Computed values

ScAlO3 (C2/m) by DFT (PBE) → a-axis lattice constant 11.03 Å, cell parameter along the b axis 3.023 Å, c lattice constant 6.635 Å, density ρ 3.737 g cm⁻³, mean distance to the closest neighbouring atom 1.928 Å, lattice angle β of the conventional cell 105.4 deg [experimental value: ScAlO3 (perovskite, Pnma): density = 4.28 g/cm³]
Ag3CuAl8 (C222), -1.6% biaxial strain in the (001) plane by DFT (r2SCAN) → a-axis lattice constant 5.051 Å, cell parameter along the b axis 8.530 Å, c lattice constant 9.083 Å, density ρ 5.117 g cm⁻³, mean distance to the closest neighbouring atom 2.598 Å, distance from silver to the closest atom in its first coordination shell 2.526 Å
orthorhombic perovskite BaTiO3, -2.4% (001) biaxial strain by DFT (PBEsol) → a-axis lattice constant 3.866 Å, cell parameter along the b axis 5.548 Å, c lattice constant 5.788 Å, density ρ 6.239 g cm⁻³, mean distance to the closest neighbouring atom 2.057 Å, distance from titanium to the closest atom in its first coordination shell 1.866 Å [experimental value: BaTiO3 (Amm2): a = 3.99, b = 5.669, c = 5.682 Å (diffraction, on the paper's own axes); unstrained BaTiO3 (phase not stated): density = 6.017 g/cm³ (annealed commercial powder, X-ray diffraction)]
A-type Lu2O3 (P-3m1), +0.75% (0001) biaxial strain by DFT (PBEsol) → a-axis lattice constant 3.590 Å, c lattice constant 5.670 Å, density ρ 10.44 g cm⁻³, mean distance to the closest neighbouring atom 2.225 Å, distance from lutetium to the closest atom in its first coordination shell 2.155 Å, maximum distance from Lu to its first-shell neighbors 2.508 Å [experimental value: unstrained Lu2O3 (Ia-3): density = 9.41 g/cm³]
CsCl-type MgEr by DFT (PBEsol) → a-axis lattice constant 3.798 Å, density ρ 5.806 g cm⁻³, mean distance to the closest neighbouring atom 3.289 Å [experimental value: a = 3.748 Å (CsCl type)]
CuBrCl, 2D form by DFT (PBEsol) → a-axis lattice constant 3.906 Å, cell parameter along the b axis 6.132 Å, mean distance to the closest neighbouring atom 2.296 Å, thickness excluding van der Waals radii 3.013 Å
InGa3Al2N6 (Cm), +3% (001) biaxial strain by DFT (LDA) → a-axis lattice constant 12.12 Å, cell parameter along the b axis 3.279 Å, c lattice constant 7.416 Å, density ρ 5.410 g cm⁻³, mean distance to the closest neighbouring atom 1.934 Å, distance from indium to the closest atom in its first coordination shell 2.097 Å
TiN by DFT (PBE) → a-axis lattice constant 4.247 Å, density ρ 5.364 g cm⁻³, mean distance to the closest neighbouring atom 2.124 Å, distance from nitrogen to the closest atom in its first coordination shell 2.124 Å, maximum distance from N to its first-shell neighbors 2.124 Å [experimental value: a = 4.235 Å (NaCl type), density = 5.43 g/cm³ (theoretical (fully dense) value)]
ordered W0.5Mo0.5Se2 (P-6m2) by PBE+D3(BJ) → a-axis lattice constant 3.279 Å, c lattice constant 12.76 Å, density ρ 8.325 g cm⁻³, mean distance to the closest neighbouring atom 2.532 Å, distance from molybdenum to the closest atom in its first coordination shell 2.528 Å, maximum distance from Mo to its first-shell neighbors 2.528 Å
ZrSi2O6 (C222) by DFT (r2SCAN) → a-axis lattice constant 5.162 Å, cell parameter along the b axis 9.909 Å, c lattice constant 5.995 Å, density ρ 2.636 g cm⁻³, mean distance to the closest neighbouring atom 1.652 Å, distance from oxygen to the closest atom in its first coordination shell 1.612 Å
Mg3VO4 (Pm-3m) by DFT (PBEsol) → a-axis lattice constant 4.222 Å, density ρ 4.145 g cm⁻³, mean distance to the closest neighbouring atom 2.111 Å
K2PO3F (Pnma), -1.2% strain applied along the [100] axis by DFT (r2SCAN) → a-axis lattice constant 7.456 Å, cell parameter along the b axis 5.942 Å, c lattice constant 10.09 Å, density ρ 2.617 g cm⁻³, mean distance to the closest neighbouring atom 1.849 Å, distance from phosphorus to the closest atom in its first coordination shell 1.504 Å [experimental value: K2PO3F (Pnma): a = 7.543, b = 5.953, c = 10.16 Å (diffraction, on the paper's own axes)]
ordered InAs0.75Sb0.25 (Amm2) by DFT (PBEsol) → a-axis lattice constant 4.384 Å, cell parameter along the b axis 8.777 Å, c lattice constant 12.40 Å, density ρ 5.609 g cm⁻³, mean distance to the closest neighbouring atom 2.660 Å, distance from arsenic to the closest atom in its first coordination shell 2.629 Å
K6Si2O7 (P21/c), under 16 GPa pressure by DFT (r2SCAN) → a-axis lattice constant 5.890 Å, cell parameter along the b axis 8.459 Å, c lattice constant 10.03 Å, density ρ 3.240 g cm⁻³, mean distance to the closest neighbouring atom 1.953 Å, distance from potassium to the closest atom in its first coordination shell 2.425 Å
B8 FeO (P63/mmc), +1.5% uniaxial strain along [11-20] by DFT (PBE) → a-axis lattice constant 2.848 Å, c lattice constant 5.454 Å, density ρ 6.165 g cm⁻³, mean distance to the closest neighbouring atom 2.140 Å, distance from iron to the closest atom in its first coordination shell 2.140 Å, maximum distance from Fe to its first-shell neighbors 2.144 Å [experimental value: unstrained FeO (Fm-3m): density = 5870 kg/m³]
AgMn2BiO4 (P4/nmm) by PBE+U → a-axis lattice constant 7.545 Å, c lattice constant 4.816 Å